HSEsol gives SnPtS₃Se (space group Ima2) a theoretical smallest direct gap of 1.397 eV. PBE0 predicts that ScF₃ (space group Pm-3m) has a theoretical smallest direct gap of 10.15 eV. r²SCAN+D3(BJ) predicts that W₂S₃Se (space group P3m1) has a theoretical smallest direct gap of 1.480 eV. GGA-PBE gives TiGe₂O₆ (space group C222) a theoretical smallest direct gap of 4.191 eV. GGA-PBE predicts that BaSrTi₂O₆ (space group P4/mmm) has a theoretical smallest direct gap of 2.008 eV. Experiment gives BaSrTi2O6 (alloy, Pm-3m) a smallest direct gap of 3.96 eV (film, optical transmittance). GGA-PBE predicts that SnZnSe₂ (space group P3m1) has a theoretical smallest direct gap of 0.961 eV. HSE06@PBE predicts that Tl₂In₂IClBr₂ (space group P4mm) has a theoretical smallest direct gap of 2.111 eV. HSE06 hybrid DFT gives 1T-HfS₂ a theoretical smallest direct gap of 2.691 eV. MS2 predicts that YAlO₃ (space group R-3c) has a theoretical smallest direct gap of 5.513 eV. HSE06@PBE gives GeSi₄C₅ (space group Cm) (ε_[010] = +3%, uniaxial) a theoretical smallest direct gap of 2.866 eV. HSE06@PBE gives Hf₂Sn₂S₇Se (space group Cm) a theoretical smallest direct gap of 0.920 eV. GGA-PBEsol gives a sheet of WMo2S4TeSe (-1.5% biaxial strain in its plane) a theoretical smallest direct gap of 1.825 eV.